| crystal | symmetry | system | functional | result | experiment |
|---|---|---|---|---|---|
| tin germanide SnGe | No. 166 | - | PBE | lattice constant a 4.395 Å; lattice constant c 21.54 Å; density 5.291 g/cm³; mean distance to the nearest neighbour 2.595 Å; shortest distance between two atoms other than H 2.498 Å | - |
| rutile-type IrO2 | - | substitutional fluorine on the oxygen site (F_O), substitution level 1/16 | PBEsol | lattice constant a 4.490 Å; lattice constant c 3.163 Å; mean distance from the doped site to its 3 nearest neighbours 2.070 Å; change in volume per atom 1.102 % | - |
| wurtzite ZnTe | - | - | PBEsol | lattice constant a 4.280 Å; lattice constant c 7.047 Å | a = 4.31, c = 7.09 Å (hexagonal high-temperature form, high-temperature form, above 430 C) |
| Co2Al5 | C2/m | - | LDA | lattice constant a 11.65 Å; lattice constant b 2.667 Å; lattice constant c 6.222 Å; density 4.551 g/cm³; mean distance to the nearest neighbour 2.451 Å; β of the conventional cell 107.3 ° | Co2Al5 (P63/mmc): density = 4.329 g/cm³ (X-ray) |
| SnSi2Ge3 | P3m1 | Bi substituting for Sn, 1 in 4 | PBEsol | lattice constant a 4.069 Å; lattice constant c 10.03 Å; mean distance from the doped site to its 4 nearest neighbours 2.705 Å; change in volume per atom 1.293 % | - |
| manganese arsenide MnAs | No. 62 | - | PBEsol | lattice constant a 5.409 Å; lattice constant b 3.374 Å; lattice constant c 5.970 Å; density 7.915 g/cm³; mean distance to the nearest neighbour 2.335 Å; shortest distance between two atoms 2.335 Å | MnAs (phase not stated): density = 6.18 g/cm³ (hexagonal) |
| CoPtGeSi | Pmn21 | - | PBEsol | lattice constant a 3.490 Å; lattice constant b 5.321 Å; lattice constant c 5.981 Å; density 10.61 g/cm³; mean distance to the nearest neighbour 2.349 Å; shortest distance between two atoms 2.328 Å | - |
| Mo-Ni compound MoNi | No. 123 | substitutional tungsten on the molybdenum site (W_Mo), 25% W doping, +1.6% biaxial strain in the (001) plane | PBEsol | lattice constant a 2.649 Å; lattice constant c 3.680 Å; mean distance from the doped site to its 12 nearest neighbours 2.633 Å; change in volume per atom 0.106 % | - |
| PbSiGe2 | No. 160 | substitutional tin on the lead site (Sn_Pb), substitution level 1/7 | PBEsol | lattice constant a 4.161 Å; lattice constant c 20.66 Å; mean distance from the doped site to its 4 nearest neighbours 2.604 Å; change in volume per atom -0.705 % | - |
| titanium boride TiB | No. 62 | - | PBEsol | lattice constant a 6.063 Å; lattice constant b 3.033 Å; lattice constant c 4.528 Å; density 4.680 g/cm³; mean distance to the nearest neighbour 2.070 Å; shortest distance between two atoms 1.804 Å | a = 6.12, b = 3.06, c = 4.56 Å (diffraction, on the paper's own axes), density = 4.5 g/cm³ |
| RbO | Immm | - | PBEsol | lattice constant a 4.166 Å; lattice constant b 5.932 Å; lattice constant c 7.020 Å; density 3.885 g/cm³; mean distance to the nearest neighbour 2.148 Å; mean distance from Rb to its 6 nearest neighbours 2.815 Å | a = 4.201 Å (experimental cell quoted from Crystal Structures 1, on the paper's own axes), density = 3.8 g/cm³ (orthorhombic, 298 K) |
| ScCuOTe | Pmm2 | - | PBEsol | lattice constant a 3.859 Å; lattice constant b 4.070 Å; lattice constant c 4.508 Å | - |
| titanium carbide TiC | No. 194 | - | PBEsol | lattice constant a 3.583 Å; lattice constant c 4.251 Å; density 4.207 g/cm³; mean distance to the nearest neighbour 2.069 Å; shortest distance between two atoms 2.069 Å | a = 3.06 Å (hexagonal martensite, deformation-induced martensite); TiC (fcc, Fm-3m): density = 4.93 g/cm³ |
| PbTiO2S | P4mm | - | PBE | lattice constant a 3.836 Å; lattice constant c 5.830 Å | - |
| SiGe | No. 4 | - | PBEsol | lattice constant a 3.921 Å; lattice constant b 12.89 Å; lattice constant c 5.818 Å; density 3.625 g/cm³; mean distance to the nearest neighbour 2.381 Å; mean distance from Ge to its 4 nearest neighbours 2.433 Å | - |
| Cd6SnSb | P4/mmm | Pb substituting for Cd (next to 8 Cd and 2 Sb), 8.33% Pb | r2SCAN | lattice constant a 5.790 Å; lattice constant c 5.995 Å; mean distance from the doped site to its 10 nearest neighbours 3.267 Å; change in volume per atom 2.975 % | - |
| Hf3Si3P8 | Imm2 | Ta substituting for Hf (site 1 of 2), 1 in 6 | LDA | lattice constant a 7.094 Å; lattice constant b 7.444 Å; lattice constant c 9.907 Å; mean distance from the doped site to its 6 nearest neighbours 2.497 Å; change in volume per atom -1.651 % | - |
| tantalum tungsten silicide TaWSi4 | No. 65 | - | PBEsol | lattice constant a 4.574 Å; lattice constant b 7.978 Å; lattice constant c 4.575 Å; density 9.492 g/cm³; mean distance to the nearest neighbour 2.645 Å; shortest distance between two atoms 2.644 Å | - |
| Ag5PS4Cl2 | No. 38 | substitutional germanium on the phosphorus site (Ge_P), substitution level 1/4 | PBEsol | lattice constant a 7.369 Å; lattice constant b 11.08 Å; lattice constant c 6.075 Å; mean distance from the doped site to its 4 nearest neighbours 2.232 Å; change in volume per atom 0.675 % | - |
| yttrium scandium gallium nitride YScGaN3 | No. 156 | substitutional tin on the gallium site (Sn_Ga), substitution level 1/4 | PBEsol | lattice constant a 3.232 Å; lattice constant c 7.821 Å; mean distance from the doped site to its 6 nearest neighbours 2.226 Å; change in volume per atom 1.663 % | - |
| Ni4As3Bi | No. 25 | - | PBE | lattice constant a 3.755 Å; lattice constant b 5.131 Å; lattice constant c 6.619 Å; density 8.706 g/cm³; mean distance to the nearest neighbour 2.459 Å; mean distance from Bi to its 6 nearest neighbours 2.669 Å | - |
| niobium carbide NbC | - | (110)-oriented slab, ~13 Å thick | PBEsol | lattice constant a 3.145 Å; lattice constant b 4.448 Å; mean distance to the nearest neighbour 2.169 Å; height between the outermost atoms 10.99 Å | - |
| willemite-II Si3N4 | - | substitutional oxygen on the nitrogen site (O_N), doped with 6.25% oxygen | PBEsol | lattice constant a 6.473 Å; mean distance from the doped site to its 3 nearest neighbours 1.819 Å; change in volume per atom 0.715 % | - |
| niobium phosphide NbP | No. 109 | substitutional tin on the phosphorus site (Sn_P), substitution level 1/18 | PBEsol | lattice constant a 3.346 Å; lattice constant c 11.30 Å; mean distance from the doped site to its 6 nearest neighbours 2.671 Å; change in volume per atom 1.730 % | - |
| Hf5C2N3 | C2/m | O substituting for N (site 2 of 2), 1 in 9 | PBE | lattice constant a 5.625 Å; lattice constant b 3.246 Å; lattice constant c 13.35 Å; mean distance from the doped site to its 6 nearest neighbours 2.378 Å; change in volume per atom 0.221 % | - |
| Sc3InN4 | I4/mmm | Ti substituting for Sc (site 2 of 2), 1 in 12 | PBEsol | lattice constant a 4.499 Å; lattice constant c 9.026 Å; mean distance from the doped site to its 6 nearest neighbours 2.150 Å; change in volume per atom -1.250 % | - |
| molybdenum tungsten oxide MoWO6 | No. 99 | substitutional phosphorus on the oxygen site (P_O) (next to 1 W), 8.33% P doping, +1.5% biaxial strain in the (001) plane | PBEsol | lattice constant a 5.384 Å; lattice constant c 4.342 Å; mean distance from the doped site to its nearest neighbour 2.372 Å; change in volume per atom 10.82 % | - |
| Mo3WS4Te4 | No. 6 | - | rev-vdW-DF2 | lattice constant a 5.762 Å; lattice constant b 3.346 Å; lattice constant c 13.57 Å | - |
| hafnium titanium sulfide Hf2TiS6 | No. 12 | substitutional iodine on the sulfur site (I_S) (next to 2 Hf and 1 Ti), substitution level 1/18 | PBE+D3(BJ) | lattice constant a 13.16 Å; lattice constant b 3.539 Å; lattice constant c 8.482 Å; mean distance from the doped site to its 3 nearest neighbours 2.882 Å; change in volume per atom 3.590 % | - |
| Bi2TeSe | No. 156 | substitutional sulfur on the tellurium site (S_Te) (site 3 of 3), substitution level 1/9 | PBE+D3(BJ) | lattice constant a 4.301 Å; lattice constant c 22.96 Å; mean distance from the doped site to its 6 nearest neighbours 3.068 Å; change in volume per atom -1.208 % | - |
| Hf2S3Se | P3m1 | Nb substituting for Hf (next to 6 S), under -1.5% of biaxial strain in the (0001) plane, 1 in 8 | PBE+D3(BJ) | lattice constant a 3.578 Å; lattice constant c 11.67 Å; mean distance from the doped site to its 6 nearest neighbours 2.496 Å; change in volume per atom -0.576 % | - |
| GaSe | P-6m2 | Si substituting for Ga (site 2 of 2), 1 in 16 | r2SCAN+D3(BJ) | lattice constant a 3.763 Å; lattice constant c 15.92 Å; mean distance from the doped site to its 4 nearest neighbours 2.367 Å; change in volume per atom -0.416 % | - |